Simulation summary

PBEsol run on cubic perovskite CsPbCl3 finished: calculated lowest direct bandgap = 1.844 eV
PBE+D3(BJ) run on WS2 [P63/mmc], +3.6% biaxial strain in the (0001) plane finished: directional harmonic mean hole mass ⟨1/m_h*⟩⁻¹ = 0.541 m0, elastic strain energy = 39.23 meV per atom, average in-plane stress (tensile positive) = 9.576 GPa; vs lab value: WS2 (single layer, P63/mmc): hole mass = 0.4 m_e (monolayer, film, 110 K, ARPES)
PET-OMAD-S (machine-learned potential) run on LiGaSe2 [R3m] (remark: without LO-TO splitting) finished: highest Γ-point phonon frequency = 432 1/cm
PBE run on LiNbO2 [P-6m2] (remark: doubtful: it includes the strain energy of another functional's geometry) finished: heat of formation = -1.88 eV atom⁻¹
LDA run on Cr2O3 [R-3c], +1% biaxial strain in the (0001) plane finished: largest on-site spin moment = 2.728 Bohr magnetons; vs lab value: unstrained Cr2O3 (R-3c): ordered moment = 2.8 μB (for Cr, 4.2 K)
PBE+D3(BJ) run on W2MoReSe8 [P3m1] finished: magnetic moment = 0.02 μB/atom
SevenNet-0 (machine-learned potential) run on GaInO3 [R3m] finished: mean atomic volume = 12.7 Å³ per atom; vs lab value: GaInO3 (P63/mmc): volume = 11.42 Å³/atom (diffraction)
PBEsol run on AlB2-type TiB2 finished: mean atomic volume = 8.4 Å³ per atom; vs lab value: volume = 8.59 Å³/atom (diffraction)
r2SCAN run on ordered Ge0.4Si0.6 [R-3m] finished: a-axis lattice constant = 3.910 angstrom, unit-cell parameter c = 47.89 angstrom, mass density = 3.607 g/cm^3, mean nearest-neighbour distance = 2.385 angstrom
r2SCAN run on ordered GeSe0.5Te0.5 [Cm] finished: mean atomic volume = 26.0 Å³ per atom
PBE run on Hf3ZrO8 [P-4m2], -2.4% biaxial strain in the (001) plane finished: relative change in the (001) interplanar spacing = 1.188 %
RPBE run on h-MgO [P63/mmc] finished: relative energy (rocksalt phase = 0) = 52.75 meV per atom
rVV10 run on VSnTe4 [P2/m] (remark: not the ground state) finished: heat of formation = -0.15 eV atom⁻¹
LDA run on CoFe [Cmmm] (remark: doubtful: it includes the strain energy of another functional's geometry) finished: total energy with respect to the CsCl structure type = 21.62 meV per atom
LDA run on B2 CoAl, at 20 GPa finished: average DOS within approximately ±0.2 eV of the Fermi level = 0.338 states/eV per atom, average band velocity magnitude at E_F = 3.740 10⁵ m/s
PBE run on AgInOS [P3m1], at 4 GPa finished: mean atomic volume = 19.1 Å³ per atom
PBE run on NaP2BiSe6 [P2_1], +1% (001) biaxial strain finished: effective mass of electrons = 1.13 m0
Stillinger-Weber (force field) run on ordered ZnS0.875Se0.125 [P3m1], at 5 GPa finished: mean atomic volume = 19.3 Å³ per atom
AM05 run on TaWRe2P4 [Amm2] finished: heat of formation = -0.47 eV atom⁻¹
PBEsol run on FePtPdNi [Pmmm] finished: mean atomic volume = 13.0 Å³ per atom
PBEsol run on NbVO4 [I4_1md], in the unit cell of TiVO4 finished: average DOS within approximately ±0.4 eV of the Fermi level = 0.409 states/eV per atom, spin polarization P close to the Fermi level = 59.14 %, largest on-site spin moment = 1.541 Bohr magnetons
rev-vdW-DF2 run on VTa2C3 [P-3m1] (remark: doubtful: it includes the strain energy of another functional's geometry) finished: heat of formation = -0.61 eV atom⁻¹
HSE06@PBE run on InGaAlN3 [P3m1], uniaxially strained by +3.6% along [11-20] finished: calculated VBM–CBM gap = 1.78 eV
optB88-vdW run on W2SeTe3 [P3m1] finished: mean atomic volume = 25.6 Å³ per atom